Computed values

LDA predicts that the (100) surface of Zr2InAl (I-4m2) (10.4 Å film) has a DOS within ~0.2 eV of E_F of 0.856 states/eV per atom. r²SCAN gives Se substituting for Sb (site 5 of 5) in Ga5AlPSb5 (P1) (1 in 10) a unit-cell edge length a of 4.268 angstrom, a b of 7.375 angstrom, a length of lattice vector c of 11.24 angstrom, an average nearest-neighbor distance at the 4-coordinate dopant site of 2.608 angstrom and a relative variation of the volume per atom of -0.640 %. r²SCAN predicts that a neutral In-on-Sr antisite in Sr2Pt4Zn3In (P-4m2) (30-atom cell, from the pure elements) has an energy of formation of 2.30 eV. r²SCAN predicts that a neutral bromine vacancy defect in Tl₅Te₂Br (I4/mcm) (32-atom simulation cell) has an average displacement of first-nearest-neighbor atoms away from the defect site of -0.031 angstrom and a maximum displacement of a host atom from its unrelaxed position of 0.282 angstrom. B3PW91 predicts that hexagonal LiO has a calculated largest spacing between adjacent energy levels near the Fermi level of 4.631 eV and a calculated HOMO-LUMO gap of 4.631 eV. When it is measured, the optical gap is 3.0 eV (powder, 295 K, UV/Vis diffuse reflectance). HSE06 gives Zn substituting for Bi in Bi2Ge3O9 (P63/m) (1 in 4) (remark: doubtful) a net spin magnetization integrated over the cell of 1 μB. HSE06 predicts that the (11-20) surface of Sr2ScBiO6 (R-3) (5.8 Å film) has a valence band maximum below the vacuum level of 6.32 eV. rVV10 predicts that chlorine replacing oxygen (site 2 of 2) in ReO₂F₃ (P2₁/c) (1 of 16 replaced) has a ΔE_sub of 1.59 eV.